Calculations on B2 RuTa in Pm-3m, #221 with PBEsol yield a volume of 15.5 Å³/atom. When it is measured, the volume is 16.19 Å³/atom (diffraction).

With MACE-MPA-0 (machine-learned potential), we obtain for GeSiO4 in C2221 a volume of 15.7 Å³/atom.

Calculations on hcp Li in P63/mmc with PBE+D3 yield a volume of 18.9 Å³/atom. Experiment gives it a volume of 21.34 Å³/atom (78 K, diffraction).

With PET-OMat-S (machine-learned potential), we obtain for GeSb<sub>2</sub>Se<sub>4</sub> in I-4m2, #119 a volume of 26.8 Å³/atom.

Calculations on Hf<sub>3</sub>SrBa<sub>2</sub>O<sub>9</sub> in P4/mmm, #123 with LDA yield a volume of 13.8 Å³/atom.

With SevenNet-l3i5+D3(BJ) (machine-learned potential), we obtain for NbCuO<sub>3</sub> in R-3c, #167 ((0001)-plane biaxial strain: +2%) a volume of 11.4 Å³/atom. Experimentally, unstrained NbCuO3 (C2/m) has a volume of 13.54 Å³/atom (diffraction).

With PET-OMat-S (machine-learned potential), we obtain for Al<sub>2</sub>Mo<sub>3</sub>Ti<sub>3</sub>C<sub>4</sub> in P3m1, #156 ((10-10)-plane biaxial strain: -2%) a volume of 12.2 Å³/atom.

Calculations on AuSbO<sub>2</sub> in R-3m, #166 with PBEsol yield a volume of 17.0 Å³/atom.

Calculations on AlB2N2P in P-6m2 with PBE+D3(BJ) yield a volume of 12.9 Å³/atom.

With PBEsol, we obtain for FeBiLaScO<sub>6</sub> in R3, #146 (+1.5% [0001] uniaxial strain) (remark: not the ground state) a volume of 12.9 Å³/atom.

With LDA, we obtain for B<sub>2</sub>CS in R3m, #160 (pressure: 1.5 GPa) a volume of 8.8 Å³/atom.

Calculations on WSTe in R3m, #160 with LDA yield a volume of 20.2 Å³/atom.

With PET-MAD-S 1.6 (machine-learned potential), we obtain for ordered Ga<sub>0.125</sub>Al<sub>0.875</sub>N in Pmm2, #25 a volume of 10.6 Å³/atom.

With PET-OMat-S (machine-learned potential), we obtain for TiTa2Co9 in P4/mmm (at 7.5 GPa) a volume of 11.4 Å³/atom.

With PBEsol, we obtain for RbC8 in P6/mmm a volume of 13.3 Å³/atom.

With LDA, we obtain for AlGa<sub>3</sub>N<sub>3</sub>As in P3m1, #156 a volume of 13.4 Å³/atom.

With SevenNet-l3i5 (machine-learned potential), we obtain for Sn<sub>2</sub>CdAu in P-6m2, #187 a volume of 25.6 Å³/atom.

Calculations on Ca<sub>3</sub>NAs in Pm-3m, #221 with r2SCAN yield a volume of 21.4 Å³/atom. In the lab, Ca3NAs (Pnma) shows a volume of 21.54 Å³/atom (diffraction).

With PBEsol, we obtain for VRb<sub>2</sub>PAs in Immm, #71 a volume of 27.3 Å³/atom.

Calculations on AlLaSi in I4<sub>1</sub>md, #109 ((001)-plane biaxial strain: +2.4%) with SevenNet-0 (machine-learned potential) yield a volume of 23.5 Å³/atom.

With LDA, we obtain for Na6CTe in P-6m2 a volume of 23.7 Å³/atom.

Calculations on B19 TiPd in Pmma (+4.5% uniaxial strain along [010]) with r2SCAN yield a volume of 15.8 Å³/atom. As measured, unstrained TiPd (Pm-3m) has a volume of 16.08 Å³/atom (diffraction).

Calculations on TaC in P3m1 (at 4 GPa) with r2SCAN yield a volume of 13.7 Å³/atom. In experiments on TaC (Fm-3m) at ambient pressure, the volume is 11.04 Å³/atom (diffraction).

With r2SCAN, we obtain for ordered Ga<sub>0.5</sub>Al<sub>0.5</sub>Sb in P3m1, #156 a volume of 29.2 Å³/atom.

Calculations on Ta<sub>2</sub>HfC<sub>2</sub>Si in P-3m1, #164 (pressure: 2.5 GPa) with PBEsol yield a volume of 13.1 Å³/atom.

With SevenNet-0 (machine-learned potential), we obtain for Ag<sub>3</sub>Y in Fm-3m, #225 a volume of 21.0 Å³/atom.

With PBE, we obtain for AlGa<sub>3</sub>In<sub>3</sub>P<sub>7</sub> in R3m, #160 a volume of 23.2 Å³/atom.

Calculations on anatase HfO<sub>2</sub> in I4<sub>1</sub>/amd, #141 with PET-OMAD-S (machine-learned potential) yield a volume of 13.8 Å³/atom. In experiments on HfO2 (P21/c), the volume is 11.53 Å³/atom (diffraction).

Calculations on GaAlN2 in P3m1 with PBEsol yield a volume of 10.9 Å³/atom.

Calculations on tetragonal LaOF (-3.6% [110] uniaxial strain) with MACE-MPA-0 (machine-learned potential) yield a volume of 16.1 Å³/atom. As measured, unstrained LaOF (P4/nmm) has a volume of 16.32 Å³/atom (diffraction).

With TPSS, we obtain for TlScS<sub>2</sub> in P6<sub>3</sub>/mmc, #194 ((10-10)-plane biaxial strain: -1.2%) a volume of 22.8 Å³/atom.

Calculations on NiPtTe<sub>2</sub> in R3m, #160 ((0001)-plane biaxial strain: -1.6%) with PET-OMAD-S (machine-learned potential) yield a volume of 20.7 Å³/atom.